r²SCAN gives MnSe [P63/mmc] (remark: not the ground state) a net magnetic moment of 2.22 μB/atom. HSE12s predicts that a sheet of 16H polytype of CdI2 [P63mc] (1 layer) has a computed band gap of 3.50 eV. In the lab, bulk CdI2 (phase not stated) shows a band gap of 3.1 eV (bulk). GGA-PBEsol predicts that Ba$_6$Cu$_3$Al$_2$Ga$_{19}$ [C2] (dopant pair: middle) has a density of states within about 0.4 eV of the Fermi level of 0.348 states/eV per atom and an interaction energy of the pair (negative for attraction) of 0.006 eV. HSE predicts that W$_2$CoPt [I4/mmm] has a computed band gap of 0.00 eV. r2SCAN+D3(BJ) predicts that SrMg$_2$PtSi [I4mm] has a volume of 21.7 Å³/atom. HSE03 predicts that a slab model of the (10$\bar{1}$0) surface of Fe$_3$Sn (thickness ≈ 9 Å, Pb substituted for the outermost Sn) has a net magnetic moment of 2.09 μB/atom. PET-MAD-S 1.6 (machine-learned potential) predicts that Ra$_2$TeF$_2$ [I4/mmm] has a volume of 31.1 Å³/atom. HSE gives the (11$\bar{2}$0) surface plane of NbAuAl [P6$_3$/mmc] (8.8 Å slab) a work function of 4.71 eV. HSE03 predicts that the (100) surface plane of GdOCl [P4/nmm] (3.9 Å slab) has a computed band gap of 5.87 eV. r²SCAN gives CdTe [Pbca] a volume of 37.0 Å³/atom. When CdTe (F-43m) is measured, the volume is 34.01 Å³/atom (diffraction). r²SCAN gives Mg$_2$GaAl$_3$O$_8$ [R3m] a volume of 9.6 Å³/atom. r2SCAN+rVV10 gives Ni at the Si position (NiSi) in Mg$_2$SiO$_4$ [P$\bar{3}$m1] (sublattice concentration 1/6) a net spin moment of the cell of 4 μB and a largest spin moment on one atom of 1.964 μB.